First-principles data

Compound, Space group, System, Method, Remark, Result, measured
BaCrO2 (barium chromium oxide), P4/mmm, "substitutional In on the Cr site, sublattice concentration 1/8", GGA-PBE, "doubtful: the moment doesn't fit the electron count, so bands are partly filled on this k-mesh", computed energy gap between occupied and unoccupied states 0.000 eV, -
Ba2TiRuO6 (barium titanium ruthenium oxide), P4/mmm, -, GGA-PBE, -, mean density of states in a window of roughly ±0.4 eV centred on E_F 0.416 states/eV per atom, -
3R-WS2, -, "2D sheet, N = 3 layers", rev-vdW-DF2, doubtful, VBM depth below vacuum 5.3 eV, "WS2 (R3m): ionisation energy = 5.74 eV (film, 1 layer)"
KC (potassium carbide), Immm, "(100) surface, 9.3 Å slab", PBE+D3, doubtful: it includes the strain energy of another functional's geometry, γ_surf 0.4 J/m2, -
SnGeSi10, P1, "neutral Si monovacancy (site 7 of 10), simulation box of 24 atoms", GGA-PBE, -, mean radial displacement of the defect's first coordination shell (positive outward) -0.590 Å; max. displacement of host atoms 2.355 Å, -
GaAlPSb, R3m, -, GGA-PBE, doubtful: it includes the strain energy of another functional's geometry, formation energy -0.2 eV/atom, -
Al5PSbAs3, P1, "neutral Al vacancy (next to 2 As and 2 P), 30-atom cell, from the pure elements", LDA, doubtful: it includes the strain energy of another functional's geometry, E_f 4.4 eV, -
In4Al4AsN7, P3m1, -, PET-OMat-S (machine-learned potential), -, S-wave velocity of the polycrystalline material 3.236 km/s; θ_D from elastic constants 440.7 K, -
ZrNCl, R-3m, "O substituting for Cl, 1 in 8", PBE+D3(BJ), -, substitution energy 1.0 eV, -
KNa3Se2, P-4m2, -, LDA, -, V/N 27 Å³/atom, -
ordered GeS0.5Se0.5, -, "substitutional Sb on the S site (site 1 of 2) in a sheet, Sb doping level: 25%", HSEsol, doubtful, total spin magnetic moment of the cell 0.500 μB; maximum local spin moment 0.071 μB, -
Ir2RuFe6Ni3, Cmmm, -, GGA-PBEsol, -, maximum local spin moment 2.374 μB, -
ordered Ta0.5Nb0.5Ga3, C2/m, "neutral Ga monovacancy (next to 8 Ga, 1 Nb and 3 Ta), simulation box of 24 atoms", GGA-PBE, -, mean density of states in a window of roughly ±0.4 eV centred on E_F 0.313 states/eV per atom, -
ThCr2Si2-type SrCo2P2(101) slab, -, 3.5 Å slab, GGA-PBEsol, -, γ_surf 1.4 J/m2, -
Ge2Si, C2/c, "(001) surface, 9.7 Å film, hydrogen-capped", r²SCAN, -, electron affinity (EA) 3.5 eV, -
Ta2WMoP4 (tantalum tungsten molybdenum phosphide), Amm2, "substitutional O on the P site (next to 1 Mo, 4 Ta and 1 W), sublattice concentration 1/12", r²SCAN, -, unit cell dimension a 3.241 Å; b 6.477 Å; unit cell dimension c 11.30 Å; average distance from the dopant site to its 6 nearest neighbors 2.459 Å; ΔV/V (per-atom volumes) -1.713 %, -